Calculated properties

crystal	symmetry	experimental value	functional	lattice constant a [Å]	density [g/cm³]	mean distance to the nearest neighbour [Å]	shortest distance between two atoms [Å]
KH	Fm-3m	a = 5.71 Å (powder, 300 K), density = 1.43 g/cm³ (B1)	DFT-PBEsol	5.604	1.514	2.802	2.802